DFT results

Q: What does DFT (r2SCAN) give for ZrPd3 (space group Pm-3m, no. 221)?
A: The density is 10.65 g cm⁻³, the E_hull (compound itself excluded from the hull) is 27 meV/atom, the cohesive energy is 5.31 eV per atom and the D(E_F) is 0.25 per eV per atom.

Task: estimate the HSE06+D3 result for Tl3SbTeS2 (space group P212121, no. 19).
Answer: calculated electronic band gap 1.38 eV

Q: What does DFT (r2SCAN) give for low-temperature orthorhombic lanthanum cuprate?
A: The volume per atom is 13.6 Å^3/atom.
Experiment gives La2CuO4 (Cmce) a volume of 13.58 Å³/atom (diffraction).

Q: What does HSE06, with the vacuum from r²SCAN+rVV10 give for uranyl sulfate(0 0 1) (space group P-1, no. 2)?
A: The ionization energy (HSE06) is 10.07 eV and the electron affinity χ of the lowest-energy surface calculated with HSE06 is 5.72 eV.

Task: estimate the r²SCAN+rVV10 result for LaPd3S4 (space group Pm-3n, no. 223).
Answer: ΔH_f -1.13 eV per atom

Q: What does DFT (r2SCAN) give for LaPtCuPb2 (space group P4/nmm, no. 129)?
A: The magnetic moment is 0.00 μB/atom.

Task: estimate the r²SCAN+rVV10 result for silver tungsten sulfide (space group I-42m, no. 121).
Answer: ΔH_f -0.34 eV per atom

Q: What does hybrid DFT (HSE06) give for ⅔ H + ⅓ SH on Ge(111)?
A: The IE is 4.93 eV and the electron affinity χ_s is 4.18 eV.

Q: What does band alignment in G0W0 (on r²SCAN's bands) give for lithium zinc thiophosphate(1 0 0) (space group I-4, no. 82)?
A: The IP (G0W0, most stable surface) is 7.82 eV and the electron affinity from one-shot GW is 3.26 eV.

Task: estimate the DFT (r2SCAN) result for HfZr2(3 1 -3) (space group C2/m, no. 12).
Answer: surface energy σ 1.91 J m⁻²

Task: estimate the r²SCAN+rVV10 result for BiZnO2Cl (space group P21/m, no. 11).
Answer: static dielectric constant for point-charge screening 12.9

Q: What does r²SCAN+rVV10 give for CeNH (space group R-3m)?
A: The density is 6.27 g cm⁻³, the E_hull (compound itself excluded from the hull) is 15 meV/atom and the cohesive energy is 5.04 eV per atom.

Task: estimate the r²SCAN+rVV10 result for TlGePS (space group Pmn21, no. 31).
Answer: ΔH_f -0.23 eV per atom

Q: What does r²SCAN+rVV10 give for Cs2Ru3Rh3P5 (space group I-4m2, no. 119)?
A: The magnetic moment is 0.00 μB/atom.

Q: What does VASP (PBE, half hole) give for the HCC–Si–S–Si–F surface dimer under −1% strain?
A: The Si 2p CLS (right atom) is 1.34 eV.

Q: What does hybrid DFT (HSE06) give for norbergite-type Al3BO6?
A: The calculated electronic band gap is 7.57 eV.

Task: estimate the r²SCAN+rVV10 result for CaPb(OH)4(0 1 1) (space group P2/m, no. 10).
Answer: surface energy σ 0.24 J m⁻²

Task: estimate the DFT code (PBE, 216 sites) result for the VV⁰ defect with side-site Ge and back-site Sn in cubic SiC strained by (+2%, +2%, −2%).
Answer: D_ZFS 771.8 MHz, isotropic part of the ¹³C hyperfine tensor at C1 83.3 MHz and anisotropic component b of the hyperfine interaction with ¹³C at C1 19.5 MHz

Task: estimate the r²SCAN+rVV10 result for RbKPt4(1 1 1) (space group F-43m, no. 216).
Answer: surface energy σ 1.02 J m⁻²

Task: estimate the DFT code (PBEsol) result for HfO2: polar orthorhombic HfO2 with 1 La, 1 O and 1 Ta added, and 2 Hf removed, in charge state −2, structure d9c811.
Answer: energy difference ΔE with respect to the starting configuration 0.01 eV

Q: What does VASP (PBEsol) give for Nb-doped WS2 (10^20 cm⁻³) grown at 1100 °C with an anion share of 0.3?
A: The log₁₀ of the valence-band hole concentration in cm⁻³ is 20.00, the acceptor level measured from the valence-band edge is 0.110 eV, the solid solubility as log10(atoms/cm³) is 20.65 and the dopant supersaturation is -0.413 eV.

Task: estimate the r²SCAN+rVV10 result for the (100) surface of BeInF3 (space group Pbca).
Answer: IP 4.19 eV

Task: estimate the DFT (r2SCAN) result for W4MoC5 (space group R-3m, no. 166).
Answer: magnetic moment 0.00 μB/atom

Q: What does DFT (r2SCAN) give for Pd7InPo2 (space group P4mm, no. 99)?
A: The magnetic moment is 0.00 μB/atom.

Task: estimate the DFT (r2SCAN) result for UFe2As2 (space group I4/mmm, no. 139).
Answer: max. atomic moment 2.81 μ_B, magnetisation μ_0M 1.09 T, unsigned degree of spin polarisation at E_F 21 % and magnetic energy difference ΔE = E_other − E_FM (lowest-energy other order) 15 meV per magnetic atom

Task: estimate the r²SCAN+rVV10 result for Li2ThN2 (space group P-3m1, no. 164).
Answer: ΔH_f -1.24 eV per atom

Task: estimate the DFT (PBEsol) result for In4AsP3 at +1.8% strain.
Answer: mixing enthalpy ΔH_mix relative to the binaries 4.5 meV/atom

Q: What does r²SCAN+rVV10 give for CaRu (space group P4/mmm)?
A: The magnetic moment is 0.00 μB/atom.

Task: estimate the DFT (r2SCAN) result for the (102) surface of BaAg (space group Pnma).
Answer: surface energy σ 0.43 J m⁻²

Task: estimate the DFT (r2SCAN) result for MgCuAs (space group F-43m, no. 216).
Answer: density 5.35 g cm⁻³, cohesive energy 3.22 eV per atom and D(E_F) 0.015 per eV per atom

Task: estimate the VASP (PBEsol) result for as-grown Ge:Ga (Ga concentration 10^20.03 cm⁻³, growth at 900 °C) (remark: an upper limit).
Answer: compensating charge density (log10 of the value in cm⁻³) 12

Q: What does DFT (r2SCAN) give for Ruddlesden-Popper Eu2TiO4?
A: The ΔH_f is -3.36 eV per atom.